Simulation summary

PBEsol predicts that Cu11Ir (space group No. 189) ((11-20) in-plane biaxial strain of +3%) has a volume of 12.0 Å^3/atom.

LDA predicts that magnesium orthosilicate (space group No. 12) has a volume of 8.9 Å^3/atom. When Mg2SiO4 (Pnma) is measured, the volume is 10.31 Å³/atom (77 K, diffraction).

PBEsol predicts that HfTa (space group Pm-3m) has a volume of 19.3 Å^3/atom.

r²SCAN50 predicts that BiAlKH (space group No. 156) has a volume of 25.7 Å^3/atom.

TM gives HfTi3O (space group No. 221) a volume of 15.0 Å^3/atom.

r2SCAN predicts that Zr2S (space group No. 194) has a volume of 20.4 Å^3/atom.

r²SCAN-L gives ZrAgNO (space group No. 123) (pressure: 2.5 GPa) a volume of 12.2 Å^3/atom.

BEEF-vdW gives hafnium germanate (space group No. 65) a volume of 11.3 Å^3/atom. Experiment gives HfGeO4 (I41/a) a volume of 10.34 Å³/atom (diffraction).

PBEsol predicts that InMg2SbO6 (space group No. 146) (uniaxial [0001] strain of +2%) has a volume of 11.4 Å^3/atom.

HSE06 gives Sn2Li4S5O (space group No. 8) a volume of 19.9 Å^3/atom.

HSE06 predicts that Tl2SeCl4Br2 (space group No. 139) has a volume of 29.8 Å^3/atom.

HSEsol+SOC predicts that Y4CoIrPd (space group P2/m) has a volume of 21.6 Å^3/atom.